In the lab, NTi (Fm-3m) shows a density of 5.3 g/cm³ (listed as bulk density) and a cohesive energy of 305 kcal/mol.
Task: estimate the DFT-r2SCAN result for NTi in P63/mmc.
Answer: density ρ 5.35 g cm⁻³, cohesive energy E_c 6.61 eV atom⁻¹ and density of states at the Fermi energy 0.375 per eV per atom

Q: What does r²SCAN+U give for AlBe4CuO6 in P63/mmc?
A: The cell volume per atom is 7.8 A^3/atom.

Experiment gives O4Sn3 (phase not stated) an optical gap of 2.73 eV (microwave-hydrothermal flower-like microspheres).
Q: What does DFT-HSE06 give for O4Sn3 in Pca21?
A: The computed E_gap is 1.61 eV.

Task: estimate the DFT-r2SCAN result for Ir3Os3Re in Pbcm.
Answer: compression modulus 409 GPa

Q: What does r²SCAN+rVV10 give for Ti3Al2N2 in R-3m?
A: The density ρ is 4.31 g cm⁻³, the cohesive energy E_c is 5.84 eV atom⁻¹ and the density of states at the Fermi energy is 0.535 per eV per atom.

Task: estimate the DFT-r2SCAN result for the (10-12) surface plane of GeTh in P63/mmc.
Answer: surface energy 1.32 J/m^2

Q: What does r²SCAN+rVV10 give for Zn4GeTe5 in Imm2?
A: The computed E_gap is 1.29 eV.

Task: estimate the DFT-r2SCAN result for ScMn5Ga7 in Imm2.
Answer: formation energy from the elements -0.25 eV atom⁻¹

Task: estimate the HSEsol result for CdH4K2 in Pnma.
Answer: computed E_g^dir 4.82 eV, computed E_g (with SOC) 4.77 eV, density ρ 2.61 g cm⁻³ and signed distance to the hull of all other phases (positive above) -17 meV atom⁻¹

Task: estimate the DFT-HSE06 result for Br7Sb3Te in P3m1.
Answer: computed E_gap 2.26 eV

Q: What does DFT-HSE06 give for AgKLiS4Sb in P-421m?
A: The computed E_g^dir is 2.33 eV and the computed E_g (with SOC) is 2.33 eV.

Task: estimate the DFT-HSE06 result for FNb3O7 in Cmmm.
Answer: computed E_g^dir 3.72 eV and computed E_g (with SOC) 2.98 eV

Task: estimate the r²SCAN+rVV10 result for Cu4O5Sc in I4/m.
Answer: maximum local moment m_max 0.52 μ_B, saturation magnetisation μ_0M_s 0.36 T, spin polarization ratio at the Fermi energy (absolute value) 100 % and ferromagnetic stabilization energy relative to the lowest competing magnetic order 13 meV per magnetic atom

Task: estimate the DFT-r2SCAN result for InWO4F in C2/c.
Answer: density ρ 5.55 g cm⁻³, signed distance to the hull of all other phases (positive above) 23 meV atom⁻¹ and cohesive energy E_c 5.52 eV atom⁻¹

Task: estimate the DD-r²SCANH with spin-orbit coupling result for Al3NbO12P2 in C2.
Answer: computed E_gap 9.53 eV

Q: What does r²SCAN+rVV10 give for Al6As4Se4Zn in I-42m?
A: The G-modulus is 35 GPa and the Young's modulus E is 88 GPa.

Q: What does DFT-PBEsol give for Ba10Cu3La2N6O6 in Immm?
A: The cell volume per atom is 20.0 A^3/atom.

Q: What does DFT-r2SCAN give for CaPd6Sc in P4/mmm?
A: The compression modulus is 127 GPa.

Task: estimate the DFT-r2SCAN result for the (1-31) surface plane of Hf2N2O in P1.
Answer: surface energy 1.51 J/m^2

Experimentally, GaAsO4 (P3121) has a volume of 13.61 Å³/atom (173 K, diffraction).
Q: What does DFT-r2SCAN give for GaAsO4 in I41md?
A: The cell volume per atom is 9.5 A^3/atom.

Q: What does r²SCAN+rVV10 give for the (001) surface plane of La4S3Te3 in Pmc21 (remark: may be polar)?
A: The surface energy is 0.82 J/m^2.

Q: What does DFT-r2SCAN give for G-phase Ni16Si7Zr6?
A: The cell volume per atom is 12.7 A^3/atom.

Q: What does r²SCAN+rVV10 give for the (111) surface plane of As4Ge3Os3 in Im-3m?
A: The ionization potential is 4.79 eV.

Q: What does r²SCAN+rVV10 give for Ba13Hg2Te13 in I4/mmm?
A: The density ρ is 5.44 g cm⁻³, the signed distance to the hull of all other phases (positive above) is 25 meV atom⁻¹ and the cohesive energy E_c is 4.17 eV atom⁻¹.